## Sn2InAu9 in P-6m2, #187, under biaxial strain of -1.5% in the (0001) plane
DFT (PBEsol) results
average volume per atom: 20.0 Å^3/atom

## Hf6ZnBi2 in P-62m
DFT (PBEsol) results
average volume per atom: 21.3 Å^3/atom

## ordered Pd5Se0.5S3.5 in P1, #1, -1% [010] uniaxial strain
PET-OMat-S (machine-learned potential) results
average volume per atom: 17.3 Å^3/atom

## Zr2Ir2Al3Ga in Cm, +1% biaxial strain in the (010) plane
PET-OMat-S (machine-learned potential) results
average volume per atom: 17.3 Å^3/atom

## Au4VTa7 in I4mm, #107
PET-OMat-S (machine-learned potential) results
average volume per atom: 17.6 Å^3/atom

## ordered FeCu2In0.5Ga0.5 in P4/mmm, #123
DFT (PBEsol) results
average volume per atom: 12.8 Å^3/atom

## AuV2 in C2/m, #12, under biaxial strain of +0.5% in the (100) plane
hybrid DFT (HSE06) results
average volume per atom: 14.6 Å^3/atom

## Ni2Ge in P-62m
hybrid DFT (HSE06) results
remark: doubtful: it relaxed to a cell whose proportions differ from the given one's by over 8%
average volume per atom: 11.7 Å^3/atom

## Ti2C in P-3m1, #164
DFT (PBEsol) results
average volume per atom: 12.9 Å^3/atom

## Fe3N2 in I4/mmm, #139, in the ferromagnetic phase
MS-B86bl results
average volume per atom: 9.4 Å^3/atom

## C3H6N6O5 in P21/c, #14, at p = 1.5 GPa
HSE06+D3(BJ) results
average volume per atom: 9.0 Å^3/atom
experiment: C3H6N6O5 (P21/c) at ambient pressure: volume = 9.64 Å³/atom (173 K, diffraction)

## SnBa2Te3 in C2/c, #15, under biaxial strain of +1.5% in the (001) plane
DFT (r2SCAN) results
average volume per atom: 41.9 Å^3/atom

## AlPt2Ti in P4/mmm, #123
hybrid DFT (HSE06) results
average volume per atom: 14.6 Å^3/atom

## Pt2SnS2Se4 in Cm, #8
r²SCAN+D3(BJ) results
average volume per atom: 22.1 Å^3/atom

## CdSc2CSn in P4/mmm, #123
DFT (PBEsol) results
average volume per atom: 18.2 Å^3/atom

## Ti3Re8Al in P3m1
DFT (PBEsol) results
average volume per atom: 15.8 Å^3/atom

## MoS2 in P-6m2, #187, under biaxial strain of +3% in the (0001) plane
HSE06+D3 results
average volume per atom: 19.1 Å^3/atom
experiment: unstrained MoS2 (R3m): volume = 17.61 Å³/atom (diffraction)

## Hf6CO2 in P-31m
mBEEF results
average volume per atom: 15.1 Å^3/atom

## PdAu3Sn6 in P3m1
MACE-MPA-0 (machine-learned potential) results
average volume per atom: 24.5 Å^3/atom

## ordered In0.5Al0.5Sb0.25As0.75 in P3m1, #156
DFT (r2SCAN) results
average volume per atom: 27.3 Å^3/atom

## CrGa2TeO8 in Cmmm, #65, under biaxial strain of +2.4% in the (001) plane
TM results
remark: doubtful: the cell isn't fully relaxed
average volume per atom: 10.7 Å^3/atom

## GaNiGe2O6 in R3, #146
DFT (PBEsol) results
average volume per atom: 9.9 Å^3/atom

## ordered Hg0.5Zn0.5Se in Cm, #8, +0.75% [11-20] uniaxial strain
BEEF-vdW results
average volume per atom: 27.9 Å^3/atom

## TiPt3Al5 in Imm2
SevenNet-l3i5 (machine-learned potential) results
average volume per atom: 17.8 Å^3/atom